Calculated properties

When monoclinic PtPdNi₂ (C2/m) (-1% uniaxial strain along [100]) is calculated with PBEsol, the total magnetic moment per atom is 0.5 Bohr magnetons per atom. We ran PBE on orthorhombic CoAgCu₃ (Imm2) (-1% uniaxial strain along [010]) and found that its total magnetic moment per atom is 0.3 Bohr magnetons per atom. We ran PBE on Mg4OsN4 (P-43m) (remark: doubtful) and found that its total magnetic moment per atom is 0.2 Bohr magnetons per atom. We ran optB88-vdW on monoclinic CoNi₂Pt (P2/m) and found that its total magnetic moment per atom is 0.8 Bohr magnetons per atom. We ran LDA on tetragonal PrOCl (P4/nmm) (+1.5% biaxial strain in the (001) plane) and found that its total magnetic moment per atom is 0.7 Bohr magnetons per atom. We ran SCAN on monoclinic Mn₂Ge₂Se₃Te (Pm) and found that its total magnetic moment per atom is 1.2 Bohr magnetons per atom. When CoNi2Al (R-3m) is calculated with PBE, the total magnetic moment per atom is 0.6 Bohr magnetons per atom. We ran revPBE on cubic Ni₇Pd (Fm3̄m) and found that its total magnetic moment per atom is 0.6 Bohr magnetons per atom. We ran MS2 on trigonal Pr₂O₃ (P3̄m1) (-1% uniaxial strain along [0001]) and found that its total magnetic moment per atom is 0.8 Bohr magnetons per atom. We ran optB88-vdW on tetragonal BaCrSb₂ (I4/mmm) (at 2 GPa) and found that its total magnetic moment per atom is 0.0 Bohr magnetons per atom. We ran WC on FeNiB2 (I-4m2) and found that its total magnetic moment per atom is 0.3 Bohr magnetons per atom. We ran PBEsol on fcc Er (+1.6% uniaxial strain along [001], other dimensions held) and found that its total magnetic moment per atom is 2.2 Bohr magnetons per atom. Experimentally, unstrained Er (phase not stated) has a saturation moment per atom of 9.1 μB (near 0 K). We ran r2SCAN+rVV10 on 1T-VCl₂ (remark: not the ground state) and found that its total magnetic moment per atom is 1.0 Bohr magnetons per atom. We ran PBE on hexagonal MoCo₂ (P6₃/mmc) (on the lattice of TaCo2) and found that its total magnetic moment per atom is 1.0 Bohr magnetons per atom. We ran PBE on trigonal YMoSe₃ (P3m1) and found that its total magnetic moment per atom is 0.2 Bohr magnetons per atom. We ran PBEsol on orthorhombic Rb₂MnTe₂ (Ibam) (-2.25% biaxial strain in the (001) plane, other dimensions held) and found that its total magnetic moment per atom is 1.0 Bohr magnetons per atom. When trigonal WVS₂Se₂ (P3m1) is calculated with PBE+D3(BJ), the total magnetic moment per atom is 0.1 Bohr magnetons per atom. When trigonal ordered CrS₀.₅Se₀.₅ (P3m1) (on the lattice of Mn2SSe) is calculated with PW91, the total magnetic moment per atom is 2.0 Bohr magnetons per atom. When orthorhombic SnCr₂O₄ (Ama2) is calculated with PBE+U, the total magnetic moment per atom is 0.9 Bohr magnetons per atom. We ran r2SCAN on orthorhombic Ba₂Ni₃AgO₆ (Fmmm) and found that its total magnetic moment per atom is 0.1 Bohr magnetons per atom. We ran HSEsol on orthorhombic Sr₃Fe₂O₅ (Immm) and found that its total magnetic moment per atom is 0.8 Bohr magnetons per atom. We ran PBE on RuNi (Cmmm) and found that its total magnetic moment per atom is 0.1 Bohr magnetons per atom. We ran PBE on trigonal Co₃NiSiPb (P3m1) (-1% uniaxial strain along [0001]) and found that its total magnetic moment per atom is 0.4 Bohr magnetons per atom. When CrHfN2 (P4/mmm) is calculated with MS2, the total magnetic moment per atom is 0.6 Bohr magnetons per atom. We ran AM05 on hexagonal VHI (P6₃/mmc) (at 2 GPa) and found that its total magnetic moment per atom is 1.0 Bohr magnetons per atom. When hexagonal La₂MoN₂O₂ (P6̄m2) (at 2.5 GPa) is calculated with PBE, the total magnetic moment per atom is 0.2 Bohr magnetons per atom. We ran PW91 on trigonal FePtNi (P3m1) (-1% biaxial strain in the (0001) plane) and found that its total magnetic moment per atom is 1.2 Bohr magnetons per atom. When orthorhombic Co₂AlNi (Pmmm) is calculated with PBEsol, the total magnetic moment per atom is 0.7 Bohr magnetons per atom. When monoclinic Cr₃SnO₈ (C2/m) (at 9 GPa) is calculated with HSE03, the total magnetic moment per atom is 0.5 Bohr magnetons per atom. We ran LDA on trigonal Nb₂MoWFe₈ (P3m1) and found that its total magnetic moment per atom is 0.2 Bohr magnetons per atom. When rhombohedral Ti₄CrC₅ (R3̄m) (-1.5% biaxial strain in the (0001) plane, other dimensions held) is calculated with PBE, the total magnetic moment per atom is 0.0 Bohr magnetons per atom. We ran LDA on CoPd (R-3m) and found that its total magnetic moment per atom is 1.1 Bohr magnetons per atom. In the lab, CoPd (alloy, Fm-3m) shows a saturation moment per atom of 1.165 μB (magnetic induction).